Calculated properties

cuprous selenide in P4_32_12 | r²SCAN | mean atomic volume 16.3 Å^3/atom [measured: Cu2Se (F-43m): volume = 16.60 Å³/atom (diffraction)]
Li15CuNi4(PO4)8 in P1 | r²SCAN+U | mean atomic volume 10.9 Å^3/atom
gadolinium(II) oxide in P3m1 | r²SCAN+rVV10 | mean atomic volume 17.4 Å^3/atom
TiAl3-type TaGa3 | r²SCAN+rVV10 | mean atomic volume 15.4 Å^3/atom [measured: volume = 16.05 Å³/atom (diffraction)]
Co7Ge4 in Cmcm | r²SCAN | mean atomic volume 12.0 Å^3/atom
Rb2Hf6N9 in P-31m | r²SCAN | mean atomic volume 15.4 Å^3/atom
CuAl2PN4 in I-4 | r²SCAN | mean atomic volume 9.9 Å^3/atom
Li2TlZn4AlS8 in P-42m | r²SCAN+rVV10 | mean atomic volume 20.2 Å^3/atom
Ti2CuHg in P4/nmm | r²SCAN | mean atomic volume 16.4 Å^3/atom
CaZnPbAs2 in R-3m | rev-vdW-DF2 | mean atomic volume 24.9 Å^3/atom
ZnPdF6 in R-3 | r²SCAN0 | mean atomic volume 12.0 Å^3/atom [measured: volume = 12.10 Å³/atom (diffraction)]
Mg2SnTe2I2 in R-3m | r²SCAN+rVV10 | mean atomic volume 31.6 Å^3/atom